Task: estimate the HSEsol result for ZnBaGe in P63/mmc.
Answer: mean atomic volume 26.9 Å^3/atom
Measurements on it find a volume of 27.68 Å³/atom (diffraction).

Q: What does vdW-DF2 give for ScHBrI in R3m?
A: The mean atomic volume is 23.7 Å^3/atom.

Q: What does PET-MAD-S 1.6 (machine-learned potential) give for barium germanate in R-3 (+0.5% biaxial strain in the (11-20) plane)?
A: The mean atomic volume is 14.2 Å^3/atom.

Task: estimate the DFT-PBEsol result for Ti2Nb2N3 in I4/mmm.
Answer: mean atomic volume 11.1 Å^3/atom

Q: What does DFT (LDA) give for GaAgP2Se6 in C2?
A: The mean atomic volume is 22.3 Å^3/atom.
When GaAgP2Se6 (P-31c) is measured, the volume is 23.44 Å³/atom (diffraction).

Q: What does DFT-PBEsol give for Mg3Au2Cu in Cmmm?
A: The mean atomic volume is 16.6 Å^3/atom.

Task: estimate the revPBE0 result for TcLiRb2O4 in I-4.
Answer: mean atomic volume 17.5 Å^3/atom

Q: What does bond-order (force field) give for Zn4CdTe5 in P3m1 (+1% biaxial strain in the (0001) plane)?
A: The mean atomic volume is 29.0 Å^3/atom.